Calculated properties

## C2NbTa (P4/mmm, No. 123)
optB86b-vdW results
frequency of the lowest Γ-point optical mode (negative values denote imaginary frequencies): 177.3 cm^-1

## SnGe3Se4 (Cm)
PBEsol results
formation energy: -0.3 eV/atom

## Ge2SSeSn2Te2 (Pm, No. 6), biaxial ε_∥ = +3%, (001) plane
rev-vdW-DF2 results
average in-plane stress (tensile positive): 1.419 GPa

## Hg2La (P6/mmm, No. 191)
rVV10 results
volume per atom: 27 A^3/atom
experimental value: volume = 25.83 Å³/atom (diffraction)

## Mg2C (Fm-3m)
PET-MAD-S 1.6+D3(BJ) (machine-learned potential) results
volume per atom: 13 A^3/atom

## Hf2NbO6 (P-3m1, No. 164), biaxial ε_∥ = +3%, (0001) plane
LAK results
remark: doubtful: the average over energy may be far from the value at the Fermi level itself, and can even change the other way
DOS within ~0.2 eV of E_F: 0.728 states/eV per atom

## CGeNb2 (P3m1, No. 156)
SevenNet-l3i5 (machine-learned potential) results
remark: without LO-TO splitting
top zone-centre optical mode: 741 cm^-1

## LiTa3 (Pm-3n, No. 223)
PET-OMat-S (machine-learned potential) results
Voigt–Reuss–Hill shear modulus: 44.08 GPa
modulus of elasticity (Hill average): 119.0 GPa
second-order elastic constant C11: 262.7 GPa
second-order elastic constant C12: 67.28 GPa
second-order elastic constant C44: 24.17 GPa

## Co3Li4MnO8 (R-3m, No. 166)
PBEsol results
remark: doubtful: the average over energy may be far from the value at the Fermi level itself, and can even change the other way
spin polarization ratio near the Fermi energy: -62.65 %

## GeNi3PtSi3 (Pm, No. 6), +2.4% [010] uniaxial strain
PBEsol results
cell length a: 5.200 Å
lattice parameter b: 3.528 Å
unit cell dimension c: 5.680 Å
crystallographic density D_x: 8.415 g/cm^3
mean nearest-neighbour distance: 2.318 Å
minimum distance from Pt to its nearest neighbors: 2.364 Å

## Al8As3P5 (Pm, No. 6)
PBEsol results
remark: doubtful: it includes the strain energy of another functional's geometry
formation energy: -0.5 eV/atom

## GeIrPt5Si5 (Pm, No. 6)
PET-OMat-S (machine-learned potential) results
formation energy: -0.6 eV/atom

## AuITe2 (Pmma, No. 51), [010] axis strained by -2.4%, remaining dimensions unchanged
PET-OMat-S (machine-learned potential) results
strain energy: 5.124 meV/atom
applied uniaxial stress (σ > 0 for tension): -2.135 GPa

## MoS4W, 2D sheet, ε_biax = +2% in plane
LDA (VWN) results
calculated lowest direct bandgap: 1.608 eV

## SSeZr, 2D sheet
PBE results
VBM depth below vacuum: 5.8 eV

## Re2SSe7W2 (Pm, No. 6), +2.4% [100] uniaxial strain
r2SCAN+D3(BJ) results
DOS within ~0.4 eV of E_F: 0.363 states/eV per atom
strain energy: 4.713 meV/atom
applied uniaxial stress (σ > 0 for tension): 3.218 GPa

## MnSb2Se4 (C2/m, No. 12), FM
rVV10 results
net spin moment: 0.7 μB/atom

## O3PSn (P21/c, No. 14)
PBE results
CBM effective mass: 1.23 m_e

## PtIn4 (Im-3m)
SevenNet-0 (machine-learned potential) results
v_L (polycrystal): 3.065 km s⁻¹
shear sound speed (polycrystalline): 0.984 km s⁻¹
θ_D from the mean sound velocity: 113.0 K

## MnNiO6Sr3 (C2/c, No. 15)
r2SCAN results
max. atomic spin moment m_s: 3.670 Bohr magnetons

## Si4TiWZr2 (Pm, No. 6)
SevenNet-l3i5 (machine-learned potential) results
frequency of the lowest Γ-point optical mode (negative values denote imaginary frequencies): 113.7 cm^-1

## AlGa2InO6 (R3, No. 146), ordering with R3 symmetry, 42% of pairs unlike
MACE-MPA-0 (machine-learned potential) results
volume per atom: 10 A^3/atom

## I2V (P-3m1, No. 164)
r2SCAN results
remark: doubtful
CBM effective mass: 1.17 m_e

## O2Ta, 2D sheet
PBEsol results
DOS within ~0.2 eV of E_F: 0.629 states/eV per atom